Computed values

When a sheet of PbBr2 is calculated with DFT-PBEsol, the electron affinity is 4.3 eV.

When Na6GeS [P-6m2] (1 GPa) is calculated with DFT-PBEsol, the change in volume is -4.440 %.

When MgLa2O4 [I4/mmm] (-0.8% biaxial strain in the (001) plane) is calculated with DFT-PBEsol, the volume is 13 Å³ per atom.

When cadmium lead selenide (CdPbSe2) [P4mm] (1 GPa) is calculated with r²SCAN+rVV10, the lattice constant a is 5.236 Å, the lattice constant c is 3.897 Å, the density is 7.423 g/cm³, the mean distance to the nearest neighbour is 2.763 Å, the shortest distance from Se to its first shell of neighbours is 2.674 Å and the longest distance from Se to its first shell of neighbours is 2.674 Å.

When GaAlPAs [P3m1] (-1% isotropic strain within the (0001) plane) is calculated with GLLB-SC, the hole mass (harmonic mean over directions) is 0.251 m_e.

We ran DFT-PBE on InGaAsP [Pmm2] and found that its lowest optical phonon at the zone centre (negative if imaginary) is 67.32 cm⁻¹.

We ran MS2 on a freestanding sheet of ordered W0.5Mo0.5S2 and found that its ionization potential is 6.0 eV.

We ran DFT-PBE on vanadium niobium silicide (VNbSi2) [Pmmm] and found that its density of states within about 0.2 eV of the Fermi level is 0.640 states/eV per atom and its mean Fermi velocity is 4.956 10⁵ m/s.

When lead cadmium selenide (PbCd4Se5) [Imm2] is calculated with DFT-PBE, the hole mass (harmonic mean over directions) is 2.158 m_e.

We ran DFT (LDA) on B5AlN3Sb3 [Pm] and found that its density of states within about 0.4 eV of the Fermi level is 0.263 states/eV per atom.

When RuPtNi2Ge4 [Pm] (-1.2% biaxial strain in the (001) plane) is calculated with DFT-PBEsol, the density of states within about 0.2 eV of the Fermi level is 0.318 states/eV per atom, the energy relative to the unstrained cell is 3.223 meV/atom and the mean in-plane stress, positive in tension is -2.978 GPa.

When normal spinel iron orthotitanate is calculated with PET-OMat-S (machine-learned potential), the volume is 11 Å³ per atom. Experimentally, it has a volume of 11.14 Å³/atom (diffraction).

When PdNi2 [P63/mmc] is calculated with DFT-PBEsol, the density of states within about 0.2 eV of the Fermi level is 2.001 states/eV per atom, the spin polarisation near the Fermi level is -71.82 % and the largest spin moment on one atom is 0.686 μB.

We ran PET-MAD-S 1.6 (machine-learned potential) on zirconium oxide (Zr3O) [R-3c] (+1% uniaxial strain parallel to [0001]) and found that its volume is 18 Å³ per atom. Measurements on unstrained Zr3O (R-3c) find a volume of 17.83 Å³/atom (diffraction).

We ran DFT-PBEsol on magnesium oxide [Fm-3m] and found that its shear modulus (Hill average) is 124.9 GPa, its Young's modulus (Hill average) is 296.5 GPa, its elastic constant C11 is 292.0 GPa, its elastic constant C12 is 90.39 GPa and its elastic constant C44 is 144.2 GPa. As measured, MgO (Fm-3m) has a shear modulus of 130.8 GPa, a Young's modulus of 315 GPa (ceramic, 293 K), a C11 of 289.2 GPa (single crystal, 298 K), a C12 of 93 GPa (periclase, single crystal, 298 K) and a C44 of 148 GPa (single crystal, 298 K, adiabatic).

When ordered InP0.5As0.5 [Pmn21] is calculated with PET-OMat-S (machine-learned potential), the energy of formation is -0.2 eV per atom.